Calculated properties

K6Na3MnSb4 [P63/mmc] by GGA-PBE => largest local spin magnetic moment μ_spin 3.700 μB
cobalt [No. 225] by vdW-DF => elastic tensor component C12 150.9 GPa, elastic tensor component C44 120.5 GPa, largest local spin magnetic moment μ_spin 1.666 μB; vs measured: C12 160 GPa (298 K), C44 92 GPa (298 K); Co (cubic close-packed (fcc), nanocrystalline, Fm-3m): ordered moment 1.8 μB (film, 21.6 nm, for Co, 300 K, SQUID magnetometry)
Sr2HfSnO6 [No. 123] by GGA-PBE => E_form -2.7 eV/atom
CaTa2O6 [P42/mnm] by PET-OMat-S (machine-learned potential) => frequency of the lowest Γ-point optical mode (negative values denote imaginary frequencies) 41.21 cm^-1
rock salt rubidium bromide [No. 225], +3% biaxial strain in the (110) plane, other dimensions held by GGA-PBE => frequency of the lowest Γ-point optical mode (negative values denote imaginary frequencies) 58.65 cm^-1, average ε_∞ 2.391, mean long-wavelength refractive index 1.546; vs measured: unstrained RbBr (Fm-3m): electronic permittivity 2.34 (square of refractive index); unstrained RbBr (rocksalt, Fm-3m): refractive index 1.55 (single crystal)
cubic LAO [No. 221], +3% uniaxial strain along [001] by revPBE => calculated minimum direct energy gap 3.217 eV; vs measured: unstrained LaAlO3 (perovskite, R-3c): band gap 5.6 eV
RbCaInP2 [P-4m2], +2.4% biaxial strain in the (001) plane by HSE06@PBE => calculated bandgap energy 1.4 eV
C15 ScAl2 [No. 227], -1.5% uniaxial strain along [111] by GGA-PBEsol => average volume per atom 18 Å³ per atom
cubic PbTiO3 [Pm-3m] by GGA-PBE => directional harmonic mean hole mass ⟨1/m_h*⟩⁻¹ 0.450 m0
WTaSi2 [No. 187] by r²SCAN => mean density of states in a window of roughly ±0.2 eV centred on E_F 0.484 states/eV per atom, mean carrier speed at the Fermi energy 4.877 10⁵ m/s
příbramite (CuSbSe2) [Pnma], +3% biaxial strain in the (001) plane by GGA-PBE => directional harmonic mean hole mass ⟨1/m_h*⟩⁻¹ 1.694 m0, strain energy per atom 8.017 meV atom⁻¹, mean in-plane stress (negative in compression) 1.725 GPa
SnSiO4 [Cc], -0.5% uniaxial strain along [100] by GGA-PBE (remark: doubtful) => directional harmonic mean hole mass ⟨1/m_h*⟩⁻¹ 5.657 m0
HgFeAl4Se8 [F-43m] by r2SCAN+rVV10 => magnetic moment 0.3 μB/atom
HZO [No. 65] by PET-OMAD-S+D3(BJ) (machine-learned potential) => average volume per atom 12 Å³ per atom
CaIn2C2 [No. 10], on the lattice of CaGa2C2 by GGA-PBEsol => mean density of states in a window of roughly ±0.2 eV centred on E_F 0.310 states/eV per atom
SnAs2CSe5 [No. 156] by rev-vdW-DF2 => average volume per atom 22 Å³ per atom
Ga2PAs [No. 156], +4.5% biaxial strain in the (0001) plane by PET-MAD-S 1.6 (machine-learned potential) => strain energy per atom 40.78 meV atom⁻¹, mean in-plane stress (negative in compression) 6.308 GPa
TiCo [No. 166] by LDA => mean density of states in a window of roughly ±0.2 eV centred on E_F 1.015 states/eV per atom, mean carrier speed at the Fermi energy 3.788 10⁵ m/s
Ru2PtCuAl2 [No. 99] by SevenNet-0 (machine-learned potential) (remark: not the ground state; without LO-TO splitting) => maximum zone-center phonon frequency (no LO-TO splitting) 358 cm^-1
Fe2OSeI2 [No. 99] by rev-vdW-DF2 => E_form -0.5 eV/atom
Hg3S2Te [No. 5], +1.2% biaxial strain in the (100) plane by HSE => calculated minimum direct energy gap 1.224 eV
WCoGe2Si2 [No. 123] by MACE-MPA-0 (machine-learned potential) => bulk elastic modulus 174 GPa
zinc-blende GaSb [F-43m], +2.4% biaxial strain in the (110) plane by LDA => strain energy per atom 10.60 meV atom⁻¹, mean in-plane stress (negative in compression) 2.601 GPa
Os2CdZn4Ga [No. 166], at 4 GPa by GGA-PBEsol => mean density of states in a window of roughly ±0.2 eV centred on E_F 0.382 states/eV per atom
NaCu3OS [No. 160] by PBE+U+D3 => Voigt–Reuss–Hill shear modulus 4.63 GPa, VRH Young's modulus 13.41 GPa, elastic tensor component C11 45.51 GPa, elastic tensor component C12 34.69 GPa, elastic tensor component C13 47.94 GPa
Ca4MnV3O13 [No. 160] by PBE+U => magnetic moment 0.2 μB/atom
brannerite-type zinc metavanadate, -2.4% biaxial strain in the (001) plane by GGA-PBEsol => strain energy per atom 7.371 meV atom⁻¹, mean in-plane stress (negative in compression) -4.242 GPa
Sr2TiRuO6 [No. 87], -0.5% biaxial strain in the (100) plane by GGA-PBE => lattice parameter c 7.845 Å, D_calc 5.733 g/cm3, ⟨d_NN⟩ 2.116 Å, strain along the (100) plane normal 0.409 %
MoCrSi2 [No. 4], +1.6% biaxial strain in the (100) plane, other dimensions held by r²SCAN (remark: doubtful) => strain energy per atom 10.79 meV atom⁻¹
KMgScN2 [No. 115] by r²SCAN (remark: without LO-TO splitting) => maximum zone-center phonon frequency (no LO-TO splitting) 507 cm^-1
zinc-blende InSb [F-43m] by MACE-MPA-0+D3(BJ) (machine-learned potential) => Voigt–Reuss–Hill shear modulus 16.92 GPa, VRH Young's modulus 45.09 GPa, elastic tensor component C11 56.50 GPa, elastic tensor component C12 39.05 GPa, elastic tensor component C44 26.31 GPa, isotropic Poisson ratio (VRH) 0.333; vs measured: shear modulus 22.1 GPa (isotropic average of measured elastic constants), Young's modulus 61.9 GPa (zincblende, isotropic polycrystal average), C11 69.18 GPa (sphalerite, single crystal, extrapolated to 0 K), C12 35.9 GPa, C44 30.2 GPa (cubic ZnS structure), Poisson's ratio 0.298 (isotropic average of measured elastic constants)
zinc blende ZnS by GGA-PBE => D_calc 4.020 g/cm3, ⟨d_NN⟩ 2.356 Å, a-axis lattice constant 5.440 Å, shortest Zn nearest-neighbor distance 2.356 Å; vs measured: density 4.1 g/cm³ (β (cubic), theoretical density), a = 5.42 Å (β)